{"formula": "trigonal bismuth vanadium oxide (BiVO4)", "sg": "#150", "lab value": "BiVO4 (pucherite, Pbcn): density = 6.57 g/cm³ (calculated from X-ray cell)", "xc": "DFT (PBE)", "crystallographic density Dx [g/cm3]": 3.83, "decomposition energy ΔEd (compound minus competing phases) [meV per atom]": 97, "E_coh per atom [eV atom⁻¹]": 5.28}
{"formula": "rhombohedral PbIF", "sg": "#166", "lab value": "PbIF (P4/nmm): volume = 26.33 Å³/atom (293 K, diffraction)", "xc": "r2SCAN+rVV10", "V/N [Å^3/atom]": 28.8}
{"formula": "Co3O2(BO3) ludwigite", "xc": "r2SCAN+U", "crystallographic density Dx [g/cm3]": 5.36, "decomposition energy ΔEd (compound minus competing phases) [meV per atom]": 27}
{"formula": "Ba2NiTeO6", "sg": "R-3m", "xc": "DFT (r2SCAN)", "maximum local magnetic moment [Bohr magnetons]": 1.61, "μ_0M_s [T]": 0.00, "energy by which FM order is favored over the best competing order [meV per magnetic atom]": -22}
{"formula": "Cs2CdTcBr6", "sg": "Fm-3m", "xc": "DFT (r2SCAN)", "calculated Eg (direct) [eV]": 0.56}
{"formula": "tetragonal lithium vanadium molybdenum fluoride (LiVMoF6)", "sg": "#102", "xc": "r2SCAN+rVV10", "crystallographic density Dx [g/cm3]": 4.35, "decomposition energy ΔEd (compound minus competing phases) [meV per atom]": 56, "E_coh per atom [eV atom⁻¹]": 4.89}
{"formula": "tetragonal iron chloride (FeCl2)", "sg": "#137", "lab value": "FeCl2 (hexagonal, R-3m): ordered moment = 4.4 μB (for Fe, neutron diffraction); FeCl2 (phase not stated): saturation magnetisation = 0.758 T (single crystal, along c, 1.3 K, field-induced saturation of a metamagnet)", "xc": "r2SCAN+U+rVV10", "maximum local magnetic moment [Bohr magnetons]": 3.50, "μ_0M_s [T]": 0.00, "energy by which FM order is favored over the best competing order [meV per magnetic atom]": -23}
{"formula": "tetragonal silver indium fluoride (AgInF4)", "sg": "#141", "xc": "hybrid DFT (HSE06)", "calculated VBM–CBM gap [eV]": 2.26}
{"formula": "monoclinic rubidium sodium palladium carbide (RbNa3Pd2C4)", "sg": "#11", "xc": "r2SCAN+rVV10", "ΔHf [eV atom⁻¹]": 0.01}
{"formula": "rhombohedral YCuOSe", "sg": "#166", "xc": "r2SCAN+rVV10", "crystallographic density Dx [g/cm3]": 6.21, "decomposition energy ΔEd (compound minus competing phases) [meV per atom]": 54, "E_coh per atom [eV atom⁻¹]": 5.68}
{"formula": "orthorhombic Ba2FeSbO6", "sg": "#65", "xc": "r2SCAN+U", "V/N [Å^3/atom]": 13.4}
{"formula": "cubic intermetallic Y2Ir3Ga3", "sg": "#229", "case": "ISPIN = 1", "xc": "DFT (r2SCAN)", "bulk modulus B [GPa]": 99}
{"formula": "tetragonal lead selenide (PbSe)", "sg": "#87", "lab value": "PbSe (Fm-3m): volume = 28.71 Å³/atom (diffraction)", "xc": "r2SCAN+rVV10", "V/N [Å^3/atom]": 33.5}
{"formula": "cubic Fe2Sb2O7", "sg": "#227", "xc": "r2SCAN+U", "V/N [Å^3/atom]": 11.7}
{"formula": "orthorhombic barium calcium rhodium oxide (BaCa2RhO5)", "sg": "#71", "xc": "DFT (r2SCAN)", "crystallographic density Dx [g/cm3]": 5.37, "decomposition energy ΔEd (compound minus competing phases) [meV per atom]": 15, "E_coh per atom [eV atom⁻¹]": 5.32}
{"formula": "orthorhombic zirconium copper germanide (Zr3Cu4Ge4)", "sg": "#71", "xc": "DFT (PBE)", "V/N [Å^3/atom]": 16.0}
{"formula": "Cs2NiSb2", "sg": "Cmcm", "xc": "hybrid DFT (HSE06)", "calculated Eg (direct) [eV]": 1.52}
{"formula": "Heusler Rh2MnSi", "xc": "DFT (r2SCAN)", "crystallographic density Dx [g/cm3]": 9.12, "decomposition energy ΔEd (compound minus competing phases) [meV per atom]": -16, "E_coh per atom [eV atom⁻¹]": 5.44, "total DOS at the Fermi energy [per eV per atom]": 0.27}
{"formula": "tetragonal osmium rhenium oxide (Os2ReO6)", "sg": "#136", "xc": "DFT (r2SCAN)", "maximum local magnetic moment [Bohr magnetons]": 1.04, "μ_0M_s [T]": 0.00, "Fermi-level spin polarization magnitude [%]": 0.0, "energy by which FM order is favored over the best competing order [meV per magnetic atom]": -21}
{"formula": "orthorhombic copper palladium oxide (Cu2Pd5O8)", "sg": "#71", "xc": "DFT (r2SCAN)", "ΔHf [eV atom⁻¹]": -0.58}
{"formula": "monoclinic Mn2O3(OH)", "sg": "#12", "xc": "r2SCAN+U", "maximum local magnetic moment [Bohr magnetons]": 3.26, "μ_0M_s [T]": 0.00, "energy by which FM order is favored over the best competing order [meV per magnetic atom]": -27}
{"formula": "cubic rubidium silver lutetium chloride (Rb2AgLuCl6)", "sg": "#225", "xc": "hybrid DFT (HSE06)", "net magnetization [μB/atom]": 0.00}
{"formula": "monoclinic sodium niobium oxide (Na2Nb4O11)", "sg": "#5", "lab value": "Na2Nb4O11 (C2/c): volume = 12.01 Å³/atom (diffraction)", "xc": "a learned potential, on a structure that the potential relaxed and DFT didn't", "V_MLIP (MLIP-relaxed geometry, not DFT-relaxed) [Å^3/atom]": 11.94, "MLFF formation energy E_form of the MLFF-optimised structure without DFT re-optimisation [eV atom⁻¹]": -2.761, "energy relative to competing phases from a machine-learning potential, on a geometry optimized with the potential but not with DFT [meV per atom]": 29}
{"formula": "tetragonal cesium barium tin telluride (Cs2BaSnTe4)", "sg": "#121", "xc": "DFT (r2SCAN)", "V/N [Å^3/atom]": 44.5}
{"formula": "rhombohedral intermetallic Rb5AuBi2", "sg": "#166", "xc": "r2SCAN+rVV10", "ΔHf [eV atom⁻¹]": -0.50}
{"formula": "orthorhombic Al3BO6", "sg": "#31", "xc": "DFT (r2SCAN)", "V/N [Å^3/atom]": 8.4}
{"formula": "monoclinic Mo2(NH3)3Cl6", "sg": "#8", "xc": "r2SCAN+rVV10", "V/N [Å^3/atom]": 14.1}
{"formula": "orthorhombic Sr2FeCuP2F2", "sg": "#49", "xc": "DFT (r2SCAN)", "crystallographic density Dx [g/cm3]": 4.76, "decomposition energy ΔEd (compound minus competing phases) [meV per atom]": -23, "E_coh per atom [eV atom⁻¹]": 4.67}
{"formula": "Na6Ge2O7", "sg": "C2/c", "xc": "DFT (r2SCAN)", "net magnetization [μB/atom]": 0.00}
{"formula": "Ti4Ni4Be2Si5", "sg": "I4/mmm", "xc": "DFT (r2SCAN)", "ΔHf [eV atom⁻¹]": -0.70}
{"formula": "tetragonal actinium manganese carbide (AcMnC)", "sg": "#129", "xc": "DFT (r2SCAN)", "net magnetization [μB/atom]": 0.00}
{"formula": "monoclinic lutetium nickel boride (LuNi2B2)", "sg": "#15", "xc": "DFT (r2SCAN)", "V/N [Å^3/atom]": 11.6}